Relaxed structures from a DFT study of Ni on Mo's site in MoTe2 (P63/mmc)

They can include metastable forms and reference structures, such as a clean host or a free molecule. Learned potentials proposed many of the starting structures, and made any amorphous part.

A periodic cell (Mo17NiTe36, charge -2, net moment 2 μB), relaxed in r2SCAN+rVV10 with forces of up to 0.12 eV/Å left:
54
Lattice="10.6266 0 0 5.3133 9.2029 0 0 0 14.1809" pbc="T T T"
Te 5.336 0.961 1.642
Te 12.365 7.185 1.634
Te 7.038 4.098 1.743
Te 8.888 7.154 1.733
Te 1.771 0.989 1.836
Te 5.301 7.142 1.775
Te 8.861 1.041 1.936
Te 3.456 4.036 1.853
Te 10.596 4.032 1.881
Mo 12.326 5.328 3.549
Ni 10.672 1.694 3.577
Mo 3.694 1.875 3.558
Mo 6.885 2.068 3.558
Mo 5.306 5.101 3.556
Mo 8.755 5.159 3.55
Mo 14.049 8.029 3.56
Mo 7.139 8.096 3.561
Mo 10.691 8.186 3.554
Te 8.848 1.032 5.193
Te 10.598 3.998 5.192
Te 1.784 0.977 5.295
Te 3.452 4.038 5.256
Te 5.299 7.137 5.344
Te 7.043 4.101 5.367
Te 8.895 7.144 5.377
Te 5.335 0.958 5.471
Te 12.359 7.174 5.474
Te 3.532 2.047 8.847
Te 10.621 2.05 8.848
Te 5.298 5.112 8.845
Te 8.848 5.109 8.841
Te 12.383 5.108 8.843
Te 7.075 8.177 8.849
Te 14.166 8.186 8.847
Te 7.08 2.05 8.853
Te 10.615 8.18 8.862
Mo 1.77 1.025 10.645
Mo 5.308 1.035 10.648
Mo 8.854 1.03 10.646
Mo 3.531 4.093 10.647
Mo 7.077 4.099 10.647
Mo 10.617 4.1 10.649
Mo 5.307 7.158 10.647
Mo 8.844 7.15 10.647
Mo 12.4 7.157 10.644
Te 3.532 2.047 12.448
Te 7.083 2.049 12.443
Te 10.621 2.047 12.444
Te 5.297 5.113 12.448
Te 7.076 8.18 12.445
Te 10.618 8.177 12.43
Te 14.165 8.187 12.442
Te 8.846 5.109 12.455
Te 12.385 5.111 12.451

A periodic cell (Mo17NiTe36, charge -2, net moment 2 μB), relaxed in r2SCAN+rVV10 with forces of up to 0.15 eV/Å left:
54
Lattice="10.6266 0 0 5.3133 9.2029 0 0 0 14.1809" pbc="T T T"
Te 5.346 0.989 1.599
Te 12.395 7.223 1.648
Te 5.339 7.117 1.736
Te 8.904 7.221 1.7
Te 3.49 4.057 1.83
Te 7.119 4.092 1.775
Te 10.628 4.12 1.833
Te 1.755 1.029 1.878
Te 8.921 1.051 1.939
Mo 3.745 1.904 3.544
Mo 6.894 2.001 3.544
Ni 10.611 2.095 3.544
Mo 5.333 5.108 3.545
Mo 8.855 5.27 3.543
Mo 12.372 5.331 3.544
Mo 14.141 8.02 3.545
Mo 7.123 8.068 3.546
Mo 10.687 8.253 3.545
Te 1.75 1.032 5.207
Te 8.92 1.053 5.15
Te 3.489 4.057 5.258
Te 7.12 4.093 5.311
Te 10.628 4.124 5.26
Te 5.338 7.117 5.356
Te 8.905 7.22 5.389
Te 12.395 7.224 5.442
Te 5.344 0.99 5.49
Te 3.55 2.05 8.833
Te 7.104 2.055 8.84
Te 10.643 2.056 8.837
Te 5.32 5.111 8.833
Te 8.868 5.117 8.832
Te 12.408 5.118 8.832
Te 7.092 8.187 8.834
Te 14.191 8.191 8.838
Te 10.635 8.187 8.854
Mo 1.79 1.032 10.634
Mo 5.33 1.043 10.637
Mo 8.878 1.036 10.635
Mo 3.553 4.096 10.635
Mo 7.097 4.103 10.635
Mo 10.643 4.108 10.636
Mo 5.33 7.158 10.636
Mo 8.86 7.16 10.635
Mo 12.423 7.164 10.633
Te 3.55 2.051 12.437
Te 7.106 2.055 12.433
Te 10.643 2.055 12.434
Te 5.32 5.112 12.437
Te 8.866 5.117 12.438
Te 12.408 5.119 12.437
Te 7.094 8.188 12.435
Te 10.638 8.182 12.416
Te 14.189 8.189 12.429

A periodic cell (Mo17NiTe36, charge -1, net moment 1 μB), relaxed in r2SCAN+rVV10:
54
Lattice="10.6266 0 0 5.3133 9.2029 0 0 0 14.1809" pbc="T T T"
Te 5.333 0.956 1.613
Te 1.901 0.946 1.696
Te 8.754 0.986 1.728
Te 5.314 7.136 1.747
Te 8.93 7.067 1.738
Te 12.346 7.099 1.709
Te 3.476 4.085 1.806
Te 7.112 4.114 1.781
Te 10.618 3.779 2.16
Ni 10.648 1.362 3.283
Mo 3.733 1.981 3.511
Mo 6.908 2.047 3.51
Mo 5.309 5.091 3.548
Mo 7.17 8.146 3.483
Mo 14.083 8.139 3.499
Mo 12.39 5.231 3.641
Mo 10.647 8.193 3.559
Mo 8.792 5.183 3.675
Te 1.72 1.109 5.128
Te 8.937 1.143 5.114
Te 3.529 4.054 5.329
Te 5.319 7.195 5.276
Te 5.34 0.983 5.441
Te 7.036 4.078 5.378
Te 12.411 7.237 5.421
Te 8.847 7.254 5.394
Te 10.59 4.308 5.556
Te 3.536 2.041 8.842
Te 7.088 2.042 8.846
Te 10.624 2.038 8.84
Te 5.309 5.118 8.837
Te 8.844 5.111 8.832
Te 12.399 5.109 8.831
Te 7.077 8.183 8.844
Te 10.625 8.176 8.848
Te 14.172 8.185 8.842
Mo 1.771 1.024 10.643
Mo 5.315 1.025 10.636
Mo 8.861 1.024 10.643
Mo 3.543 4.094 10.635
Mo 7.082 4.096 10.637
Mo 10.626 4.093 10.623
Mo 5.313 7.16 10.641
Mo 8.852 7.152 10.634
Mo 12.405 7.153 10.633
Te 3.544 2.048 12.429
Te 7.082 2.047 12.43
Te 10.626 2.049 12.437
Te 5.307 5.11 12.435
Te 8.859 5.103 12.429
Te 12.388 5.103 12.429
Te 7.086 8.173 12.435
Te 10.625 8.17 12.419
Te 14.164 8.176 12.436

A periodic cell (Mo37NiTe76, charge -2, net moment 2 μB), relaxed in r2SCAN+rVV10 with forces of up to 0.11 eV/Å left:
114
Lattice="-12.3977 -9.2029 0 -14.1688 6.1353 0 -7.0844 0 -14.1809" pbc="T T T"
Te -17.586 -8.25 -12.489
Te -28.229 -2.107 -12.523
Te -10.683 -2.091 -12.48
Te -17.741 -2.04 -12.453
Te -12.45 0.981 -12.515
Te -8.961 0.972 -12.48
Te -17.647 4.046 -12.492
Te -21.254 4.074 -12.484
Te -26.516 -5.146 -12.429
Te -22.954 -5.094 -12.389
Te -24.753 -2.054 -12.421
Te -21.209 -2.057 -12.407
Te -14.202 -2.076 -12.419
Te -26.592 0.992 -12.438
Te -23.034 1.028 -12.448
Te -19.478 1.021 -12.426
Te -15.941 1.001 -12.435
Te -16.032 -5.123 -12.341
Te -19.476 -5.399 -12.022
Ni -19.467 -7.891 -10.901
Mo -15.734 -7.28 -10.676
Mo -28.307 -4.105 -10.661
Mo -8.915 -1.086 -10.708
Mo -12.407 -1.018 -10.658
Mo -24.82 2.031 -10.651
Mo -10.792 2.014 -10.67
Mo -21.263 2.06 -10.664
Mo -19.411 5.04 -10.714
Mo -24.772 -4.096 -10.628
Mo -14.161 -4.116 -10.627
Mo -26.556 -1.059 -10.641
Mo -22.993 -0.983 -10.635
Mo -19.458 -1.003 -10.603
Mo -15.972 -1.024 -10.629
Mo -14.145 1.991 -10.646
Mo -17.692 2.058 -10.648
Mo -21.273 -3.983 -10.522
Mo -17.748 -3.905 -10.53
Te -17.768 -8.108 -9.073
Te -8.774 1.113 -9.08
Te -15.976 -5.176 -8.881
Te -14.176 -2.063 -8.858
Te -10.636 -2.045 -8.861
Te -19.488 1.073 -8.852
Te -21.251 4.129 -8.904
Te -17.694 4.103 -8.853
Te -14.149 4.056 -8.862
Te -23.027 -5.146 -8.825
Te -12.4 -5.143 -8.841
Te -28.268 -2.112 -8.794
Te -24.763 -2.047 -8.848
Te -21.253 -1.953 -8.772
Te -15.935 1.027 -8.847
Te -12.417 0.975 -8.802
Te -23.028 1.058 -8.849
Te -17.701 -1.94 -8.732
Te -19.488 -4.885 -8.612
Te -19.48 -7.155 -5.358
Te -15.94 -7.156 -5.354
Te -24.795 -4.088 -5.353
Te -21.258 -4.083 -5.363
Te -17.698 -4.086 -5.361
Te -14.167 -4.09 -5.354
Te -10.629 -4.088 -5.351
Te -19.481 -1.016 -5.351
Te -8.857 -1.018 -5.359
Te -5.313 -1.016 -5.358
Te -21.257 2.048 -5.355
Te -17.71 2.047 -5.353
Te -14.167 2.048 -5.351
Te -10.62 2.043 -5.359
Te -12.396 -7.159 -5.346
Te -23.03 -1.019 -5.347
Te -15.93 -1.019 -5.347
Te -12.396 -1.028 -5.35
Te -15.937 5.112 -5.348
Mo -14.169 -8.179 -3.55
Mo -23.024 -5.113 -3.555
Mo -19.478 -5.101 -3.568
Mo -15.933 -5.108 -3.55
Mo -12.397 -5.111 -3.552
Mo -8.86 -5.107 -3.552
Mo -21.254 -2.041 -3.555
Mo -17.706 -2.044 -3.557
Mo -10.623 -2.045 -3.551
Mo -7.087 -2.042 -3.56
Mo -19.485 1.029 -3.554
Mo -15.938 1.025 -3.552
Mo -12.395 1.022 -3.558
Mo -8.853 1.023 -3.557
Mo -5.313 1.027 -3.555
Mo -17.713 4.092 -3.556
Mo -14.167 4.09 -3.55
Mo -24.795 -2.046 -3.547
Mo -14.165 -2.05 -3.549
Te -15.94 -7.152 -1.755
Te -24.791 -4.095 -1.753
Te -21.248 -4.091 -1.765
Te -17.709 -4.087 -1.757
Te -7.088 -4.086 -1.755
Te -23.022 -1.017 -1.753
Te -19.478 -1.019 -1.761
Te -15.938 -1.023 -1.754
Te -12.394 -1.021 -1.755
Te -8.851 -1.02 -1.757
Te -5.317 -1.022 -1.763
Te -17.712 2.047 -1.758
Te -14.164 2.043 -1.755
Te -10.623 2.042 -1.761
Te -7.084 2.057 -1.764
Te -15.942 5.112 -1.754
Te -12.397 -7.155 -1.747
Te -14.16 -4.094 -1.743
Te -10.631 -4.092 -1.746

A periodic cell (Mo37NiTe76, net moment 2 μB), relaxed in r2SCAN+rVV10 with forces of up to 0.13 eV/Å left:
114
Lattice="-12.3977 -9.2029 0 -14.1688 6.1353 0 -7.0844 0 -14.1809" pbc="T T T"
Te -28.288 -2.09 -12.489
Te -10.678 -2.062 -12.467
Te -21.257 -2.012 -12.477
Te -17.735 -2.013 -12.502
Te -12.448 0.989 -12.486
Te -17.688 4.065 -12.476
Te -26.578 -5.137 -12.416
Te -23.053 -5.111 -12.443
Te -15.96 -5.132 -12.417
Te -14.192 -2.057 -12.41
Te -24.787 -2.048 -12.425
Te -26.58 1.003 -12.427
Te -23.044 1.03 -12.433
Te -19.497 1.021 -12.415
Te -15.961 1.006 -12.432
Te -21.272 4.087 -12.445
Te -17.719 -8.174 -12.277
Te -19.503 -5.165 -12.263
Te -8.85 1.052 -12.257
Ni -19.459 -7.191 -10.636
Mo -15.771 -7.211 -10.635
Mo -28.362 -4.088 -10.636
Mo -24.804 -4.095 -10.638
Mo -14.175 -4.111 -10.635
Mo -21.367 -3.969 -10.637
Mo -17.673 -3.94 -10.637
Mo -26.573 -1.057 -10.636
Mo -19.478 -1.053 -10.637
Mo -8.927 -1.149 -10.634
Mo -22.999 -1.009 -10.637
Mo -15.998 -1.036 -10.636
Mo -12.401 -1.014 -10.635
Mo -24.823 2.05 -10.635
Mo -14.174 1.994 -10.637
Mo -21.276 2.053 -10.636
Mo -17.71 2.056 -10.636
Mo -10.814 2.057 -10.637
Mo -19.434 4.978 -10.636
Te -17.721 -8.176 -8.995
Te -19.502 -5.164 -9.01
Te -8.852 1.053 -9.015
Te -15.961 -5.132 -8.855
Te -14.191 -2.057 -8.859
Te -19.496 1.02 -8.858
Te -14.178 4.066 -8.859
Te -23.054 -5.11 -8.832
Te -12.41 -5.134 -8.843
Te -28.287 -2.09 -8.783
Te -24.784 -2.051 -8.849
Te -10.68 -2.063 -8.803
Te -21.257 -2.012 -8.798
Te -17.735 -2.015 -8.771
Te -23.042 1.028 -8.84
Te -15.96 1.007 -8.841
Te -12.447 0.99 -8.787
Te -21.271 4.086 -8.825
Te -17.688 4.064 -8.797
Te -10.621 2.044 -5.35
Te -19.479 -7.158 -5.343
Te -15.942 -7.157 -5.343
Te -12.395 -7.157 -5.343
Te -24.798 -4.089 -5.343
Te -21.248 -4.09 -5.346
Te -17.71 -4.093 -5.345
Te -14.17 -4.089 -5.342
Te -10.626 -4.092 -5.341
Te -23.025 -1.021 -5.341
Te -19.482 -1.019 -5.341
Te -15.937 -1.021 -5.339
Te -12.4 -1.025 -5.339
Te -8.857 -1.017 -5.348
Te -5.31 -1.016 -5.344
Te -21.256 2.044 -5.343
Te -17.712 2.046 -5.341
Te -14.172 2.051 -5.341
Te -15.938 5.111 -5.337
Mo -23.024 -5.112 -3.55
Mo -7.086 -2.043 -3.552
Mo -12.397 1.026 -3.551
Mo -14.168 -8.177 -3.548
Mo -19.479 -5.113 -3.546
Mo -15.94 -5.112 -3.543
Mo -12.398 -5.113 -3.546
Mo -8.858 -5.113 -3.542
Mo -24.796 -2.045 -3.545
Mo -21.254 -2.044 -3.546
Mo -17.711 -2.047 -3.547
Mo -14.17 -2.047 -3.541
Mo -10.626 -2.046 -3.546
Mo -19.484 1.026 -3.545
Mo -15.941 1.024 -3.544
Mo -8.855 1.025 -3.546
Mo -5.313 1.025 -3.542
Mo -17.711 4.092 -3.543
Mo -14.168 4.093 -3.539
Te -21.252 -4.092 -1.754
Te -19.481 -1.02 -1.751
Te -12.396 -1.018 -1.753
Te -8.853 -1.021 -1.752
Te -5.317 -1.023 -1.751
Te -10.627 2.046 -1.752
Te -15.935 -7.158 -1.745
Te -12.396 -7.157 -1.748
Te -24.79 -4.087 -1.745
Te -17.711 -4.09 -1.745
Te -14.164 -4.093 -1.743
Te -10.629 -4.092 -1.745
Te -7.086 -4.087 -1.748
Te -23.026 -1.025 -1.744
Te -15.942 -1.021 -1.747
Te -17.711 2.046 -1.748
Te -14.167 2.045 -1.747
Te -7.086 2.046 -1.747
Te -15.94 5.12 -1.743

A periodic cell (Mo37NiTe76, charge +2), relaxed in r2SCAN+rVV10 with forces of up to 0.13 eV/Å left:
114
Lattice="-12.3977 -9.2029 0 -14.1688 6.1353 0 -7.0844 0 -14.1809" pbc="T T T"
Te -23.064 -5.093 -12.476
Te -28.306 -2.059 -12.458
Te -21.259 -2.015 -12.482
Te -17.72 -2.041 -12.474
Te -10.645 -2.033 -12.497
Te -12.405 1.014 -12.481
Te -21.256 4.081 -12.473
Te -17.679 4.064 -12.485
Te -26.577 -5.129 -12.409
Te -15.947 -5.119 -12.449
Te -24.796 -2.034 -12.435
Te -14.161 -2.04 -12.402
Te -26.563 1.038 -12.436
Te -23.037 1.035 -12.43
Te -19.485 1.016 -12.403
Te -15.944 1.007 -12.439
Te -17.71 -8.216 -12.306
Te -19.528 -5.145 -12.291
Te -8.781 1.079 -12.228
Mo -15.84 -7.155 -10.636
Ni -19.338 -7.126 -10.635
Mo -28.377 -4.087 -10.635
Mo -24.788 -4.082 -10.638
Mo -14.175 -4.113 -10.636
Mo -21.404 -3.99 -10.638
Mo -17.666 -4.024 -10.636
Mo -8.891 -1.174 -10.636
Mo -19.482 -1.078 -10.637
Mo -26.566 -1.013 -10.637
Mo -23.009 -1.02 -10.638
Mo -15.98 -1.033 -10.635
Mo -12.339 -0.994 -10.636
Mo -14.159 1.989 -10.635
Mo -24.804 2.101 -10.638
Mo -21.275 2.078 -10.637
Mo -17.686 2.067 -10.635
Mo -10.774 2.123 -10.635
Mo -19.444 4.941 -10.635
Te -17.71 -8.215 -8.963
Te -19.528 -5.142 -8.98
Te -8.782 1.079 -9.044
Te -14.16 -2.04 -8.869
Te -19.485 1.016 -8.87
Te -14.177 4.076 -8.864
Te -23.064 -5.091 -8.799
Te -15.946 -5.119 -8.823
Te -12.391 -5.098 -8.837
Te -28.307 -2.056 -8.814
Te -24.796 -2.035 -8.841
Te -21.261 -2.014 -8.794
Te -17.721 -2.041 -8.798
Te -10.644 -2.036 -8.775
Te -23.036 1.034 -8.846
Te -15.943 1.008 -8.83
Te -12.404 1.014 -8.791
Te -21.256 4.08 -8.8
Te -17.679 4.065 -8.784
Te -19.482 -7.159 -5.334
Te -15.946 -7.159 -5.343
Te -12.396 -7.157 -5.349
Te -24.798 -4.092 -5.341
Te -21.249 -4.092 -5.341
Te -17.716 -4.092 -5.341
Te -14.172 -4.087 -5.341
Te -10.624 -4.09 -5.339
Te -23.025 -1.02 -5.341
Te -19.482 -1.019 -5.339
Te -15.939 -1.023 -5.341
Te -12.398 -1.025 -5.335
Te -8.856 -1.014 -5.338
Te -5.312 -1.017 -5.338
Te -21.257 2.043 -5.339
Te -17.712 2.045 -5.341
Te -14.169 2.048 -5.341
Te -10.617 2.042 -5.342
Te -15.938 5.11 -5.34
Mo -14.167 -8.176 -3.554
Mo -12.399 -5.114 -3.551
Mo -23.024 -5.114 -3.547
Mo -19.481 -5.115 -3.541
Mo -15.941 -5.112 -3.547
Mo -8.858 -5.114 -3.54
Mo -24.797 -2.043 -3.55
Mo -21.255 -2.044 -3.546
Mo -17.71 -2.045 -3.546
Mo -14.171 -2.044 -3.541
Mo -10.625 -2.045 -3.543
Mo -7.087 -2.044 -3.547
Mo -19.483 1.027 -3.544
Mo -15.94 1.023 -3.546
Mo -12.395 1.027 -3.547
Mo -8.853 1.025 -3.535
Mo -5.314 1.026 -3.539
Mo -17.709 4.092 -3.544
Mo -14.169 4.091 -3.543
Te -15.931 -7.158 -1.75
Te -12.399 -7.157 -1.755
Te -24.794 -4.087 -1.751
Te -21.254 -4.091 -1.752
Te -19.482 -1.021 -1.752
Te -12.397 -1.019 -1.751
Te -5.315 -1.024 -1.752
Te -17.709 2.046 -1.75
Te -15.939 5.124 -1.75
Te -17.711 -4.09 -1.749
Te -14.166 -4.094 -1.75
Te -10.633 -4.093 -1.748
Te -7.086 -4.088 -1.748
Te -23.029 -1.028 -1.746
Te -15.943 -1.021 -1.747
Te -8.854 -1.025 -1.747
Te -14.168 2.045 -1.749
Te -10.629 2.046 -1.746
Te -7.083 2.047 -1.74

A periodic cell (Mo37NiTe76, charge -3, net moment 1 μB), relaxed in r2SCAN+rVV10:
114
Lattice="-12.3977 -9.2029 0 -14.1688 6.1353 0 -7.0844 0 -14.1809" pbc="T T T"
Te -17.574 -8.257 -12.502
Te -28.24 -2.1 -12.513
Te -10.685 -2.095 -12.484
Te -12.43 0.991 -12.488
Te -8.956 0.97 -12.472
Te -17.639 4.045 -12.491
Te -21.247 4.078 -12.469
Te -26.514 -5.142 -12.42
Te -22.96 -5.09 -12.409
Te -16.023 -5.112 -12.352
Te -24.748 -2.052 -12.416
Te -21.204 -2.074 -12.388
Te -14.195 -2.066 -12.412
Te -17.733 -2.035 -12.443
Te -26.594 0.994 -12.428
Te -23.03 1.03 -12.441
Te -19.471 1.023 -12.42
Te -15.934 1.004 -12.432
Te -19.458 -5.411 -12
Ni -19.458 -7.958 -10.901
Mo -15.739 -7.248 -10.673
Mo -28.307 -4.102 -10.658
Mo -8.933 -1.101 -10.706
Mo -21.255 2.058 -10.658
Mo -10.766 2.063 -10.66
Mo -19.391 5.029 -10.711
Mo -24.758 -4.098 -10.625
Mo -14.169 -4.107 -10.625
Mo -26.554 -1.066 -10.637
Mo -22.991 -0.983 -10.631
Mo -19.442 -1.002 -10.6
Mo -15.97 -1.013 -10.624
Mo -12.396 -1.024 -10.649
Mo -24.822 2.038 -10.644
Mo -14.147 1.993 -10.638
Mo -17.681 2.056 -10.641
Mo -21.296 -4.032 -10.526
Mo -17.74 -3.916 -10.54
Te -17.767 -8.113 -9.072
Te -8.76 1.115 -9.084
Te -15.974 -5.167 -8.878
Te -14.174 -2.058 -8.851
Te -21.246 4.134 -8.909
Te -14.147 4.063 -8.861
Te -23.034 -5.136 -8.801
Te -12.404 -5.141 -8.842
Te -28.276 -2.104 -8.798
Te -24.76 -2.044 -8.846
Te -21.245 -1.981 -8.787
Te -10.633 -2.045 -8.845
Te -15.93 1.028 -8.835
Te -12.402 0.985 -8.811
Te -23.024 1.058 -8.847
Te -19.482 1.07 -8.846
Te -17.685 4.1 -8.846
Te -17.699 -1.954 -8.735
Te -19.483 -4.91 -8.618
Te -19.48 -7.156 -5.351
Te -21.259 -4.083 -5.358
Te -17.702 -4.088 -5.357
Te -8.858 -1.02 -5.351
Te -5.314 -1.017 -5.352
Te -10.62 2.042 -5.352
Te -15.94 -7.156 -5.348
Te -12.396 -7.16 -5.34
Te -24.796 -4.088 -5.343
Te -14.168 -4.091 -5.349
Te -10.631 -4.09 -5.343
Te -23.029 -1.021 -5.339
Te -19.484 -1.018 -5.346
Te -15.931 -1.021 -5.34
Te -12.397 -1.03 -5.342
Te -21.259 2.046 -5.347
Te -17.712 2.046 -5.345
Te -14.167 2.047 -5.345
Te -15.937 5.111 -5.341
Mo -19.479 -5.103 -3.561
Mo -17.709 -2.046 -3.551
Mo -7.086 -2.043 -3.552
Mo -12.396 1.021 -3.55
Mo -14.17 -8.18 -3.543
Mo -23.025 -5.115 -3.547
Mo -15.935 -5.109 -3.542
Mo -12.4 -5.113 -3.544
Mo -8.862 -5.11 -3.543
Mo -14.166 -2.053 -3.541
Mo -24.795 -2.046 -3.537
Mo -21.255 -2.042 -3.546
Mo -10.625 -2.047 -3.543
Mo -19.487 1.027 -3.546
Mo -15.938 1.024 -3.545
Mo -8.853 1.021 -3.549
Mo -5.314 1.024 -3.547
Mo -17.714 4.092 -3.548
Mo -14.168 4.088 -3.542
Te -21.248 -4.093 -1.755
Te -19.477 -1.021 -1.752
Te -5.317 -1.022 -1.751
Te -17.713 2.045 -1.75
Te -10.624 2.041 -1.753
Te -7.084 2.055 -1.755
Te -15.942 -7.153 -1.748
Te -12.399 -7.156 -1.737
Te -24.791 -4.095 -1.742
Te -17.712 -4.087 -1.749
Te -14.161 -4.095 -1.734
Te -10.635 -4.092 -1.735
Te -7.089 -4.088 -1.746
Te -23.022 -1.019 -1.742
Te -15.939 -1.024 -1.747
Te -12.397 -1.022 -1.745
Te -8.851 -1.022 -1.749
Te -14.165 2.042 -1.745
Te -15.942 5.112 -1.745

A periodic cell (Mo37NiTe76, charge -1, net moment 1 μB), relaxed in r2SCAN+rVV10:
114
Lattice="-12.3977 -9.2029 0 -14.1688 6.1353 0 -7.0844 0 -14.1809" pbc="T T T"
Te -28.265 -2.089 -12.498
Te -10.673 -2.058 -12.48
Te -21.237 -1.975 -12.476
Te -17.715 -1.967 -12.511
Te -12.419 0.996 -12.501
Te -17.66 4.084 -12.479
Te -26.54 -5.13 -12.414
Te -23.008 -5.101 -12.431
Te -15.967 -5.131 -12.39
Te -24.77 -2.035 -12.426
Te -14.177 -2.048 -12.408
Te -26.578 1.009 -12.437
Te -15.927 1.026 -12.43
Te -23.039 1.051 -12.425
Te -19.472 1.054 -12.412
Te -21.25 4.094 -12.439
Te -17.731 -8.16 -12.258
Te -19.472 -5.125 -12.274
Te -8.814 1.047 -12.241
Mo -15.743 -7.242 -10.635
Ni -19.468 -7.124 -10.636
Mo -28.325 -4.083 -10.636
Mo -24.774 -4.078 -10.638
Mo -14.157 -4.104 -10.635
Mo -21.313 -3.935 -10.638
Mo -17.683 -3.875 -10.637
Mo -8.933 -1.175 -10.635
Mo -26.565 -1.043 -10.636
Mo -22.992 -0.993 -10.636
Mo -19.455 -1.015 -10.636
Mo -15.981 -1.017 -10.635
Mo -12.381 -0.994 -10.635
Mo -14.132 1.995 -10.635
Mo -10.801 2.042 -10.637
Mo -24.84 2.065 -10.636
Mo -21.26 2.066 -10.635
Mo -17.67 2.079 -10.635
Mo -19.407 4.979 -10.635
Te -17.733 -8.159 -9.012
Te -19.474 -5.125 -9
Te -8.817 1.048 -9.032
Te -15.968 -5.131 -8.882
Te -14.176 -2.048 -8.861
Te -19.471 1.053 -8.858
Te -14.141 4.074 -8.859
Te -23.009 -5.1 -8.845
Te -12.407 -5.127 -8.833
Te -28.263 -2.089 -8.774
Te -10.673 -2.059 -8.791
Te -24.769 -2.036 -8.848
Te -21.237 -1.977 -8.798
Te -17.716 -1.969 -8.76
Te -23.038 1.05 -8.847
Te -15.926 1.026 -8.839
Te -12.417 0.996 -8.771
Te -21.248 4.093 -8.831
Te -17.659 4.085 -8.792
Te -19.481 -7.159 -5.345
Te -15.943 -7.158 -5.347
Te -12.395 -7.157 -5.343
Te -24.797 -4.09 -5.343
Te -21.25 -4.088 -5.347
Te -17.711 -4.092 -5.348
Te -14.17 -4.089 -5.345
Te -10.626 -4.092 -5.34
Te -23.026 -1.022 -5.34
Te -19.483 -1.018 -5.34
Te -15.936 -1.021 -5.34
Te -12.399 -1.026 -5.338
Te -8.855 -1.018 -5.346
Te -5.311 -1.019 -5.345
Te -21.257 2.041 -5.344
Te -17.712 2.046 -5.341
Te -10.62 2.045 -5.35
Te -14.171 2.051 -5.34
Te -15.937 5.109 -5.338
Mo -7.086 -2.047 -3.551
Mo -14.169 -8.178 -3.549
Mo -23.025 -5.112 -3.548
Mo -19.48 -5.113 -3.547
Mo -15.94 -5.112 -3.546
Mo -12.4 -5.113 -3.545
Mo -8.858 -5.115 -3.539
Mo -24.797 -2.046 -3.544
Mo -21.255 -2.044 -3.543
Mo -17.71 -2.046 -3.548
Mo -14.171 -2.048 -3.54
Mo -10.625 -2.046 -3.544
Mo -19.485 1.026 -3.543
Mo -15.94 1.024 -3.543
Mo -12.397 1.026 -3.549
Mo -8.854 1.025 -3.545
Mo -5.314 1.025 -3.543
Mo -17.711 4.092 -3.543
Mo -14.167 4.093 -3.537
Te -21.251 -4.093 -1.752
Te -12.396 -1.018 -1.751
Te -8.851 -1.022 -1.75
Te -5.317 -1.024 -1.751
Te -15.935 -7.157 -1.746
Te -12.399 -7.158 -1.748
Te -24.791 -4.088 -1.741
Te -17.71 -4.09 -1.747
Te -14.166 -4.094 -1.742
Te -10.63 -4.092 -1.742
Te -7.086 -4.089 -1.743
Te -23.028 -1.026 -1.74
Te -19.48 -1.021 -1.75
Te -15.942 -1.022 -1.745
Te -17.711 2.046 -1.746
Te -14.166 2.044 -1.743
Te -10.626 2.046 -1.75
Te -7.084 2.048 -1.746
Te -15.94 5.12 -1.743
